First-principles data

Experimentally, SiO2 (P42/mnm) has a volume of 7.75 Å³/atom (diffraction).
Task: estimate the BKS (force field) result for stishovite (SiO2) [P4_2/mnm, no. 136].
Answer: mean atomic volume 7.6 Å³/atom

Task: estimate the rev-vdW-DF2 result for B2 RhAl [Pm-3m, no. 221].
Answer: mean atomic volume 13.3 Å³/atom

Experiment gives NbIr3 (Pm-3m) a volume of 14.75 Å³/atom (diffraction).
Task: estimate the DFT-LDA result for NbIr3 [Pm-3m, no. 221].
Answer: mean atomic volume 14.4 Å³/atom

Q: What does PET-OMat-S (machine-learned potential) give for TiAl [P-3m1, no. 164] (2/2 SL)?
A: The mean atomic volume is 16.8 Å³/atom.

Task: estimate the DFT (PBE) result for TiNbCAs [P4/mmm, no. 123].
Answer: mean atomic volume 14.4 Å³/atom

Experiment gives TiC (Fm-3m) at ambient pressure a volume of 10.13 Å³/atom (diffraction).
Q: What does MACE-MPA-0 (machine-learned potential) give for rock-salt TiC [Fm-3m, no. 225] (at 6 GPa)?
A: The mean atomic volume is 10.0 Å³/atom.

Q: What does PBE+rVV10L give for ordered Mg0.5Zn0.5O [P-4m2, no. 115] (+2% equibiaxial strain in (100))?
A: The mean atomic volume is 12.4 Å³/atom.

Experimentally, GaBO3 (R-3c) has a volume of 8.53 Å³/atom (100 K, diffraction).
Q: What does DFT (PBEsol) give for calcite-type GaBO3?
A: The mean atomic volume is 8.6 Å³/atom.

As measured, NiAl (Pm-3m) has a volume of 11.96 Å³/atom (diffraction).
Q: What does DFT (PBEsol) give for B2 NiAl [Pm-3m]?
A: The mean atomic volume is 11.7 Å³/atom.

Task: estimate the DFT (PBEsol) result for Mg2Ag2SbAs [P-4m2].
Answer: mean atomic volume 21.2 Å³/atom

Q: What does PET-MAD-S 1.6+D3(BJ) (machine-learned potential) give for TiSiC2 [R3m, no. 160]?
A: The mean atomic volume is 11.5 Å³/atom.

When CdAl2Se4 (I-4) is measured, the volume is 25.20 Å³/atom (diffraction).
Q: What does PET-OMat-S (machine-learned potential) give for defect chalcopyrite CdAl2Se4?
A: The mean atomic volume is 26.8 Å³/atom.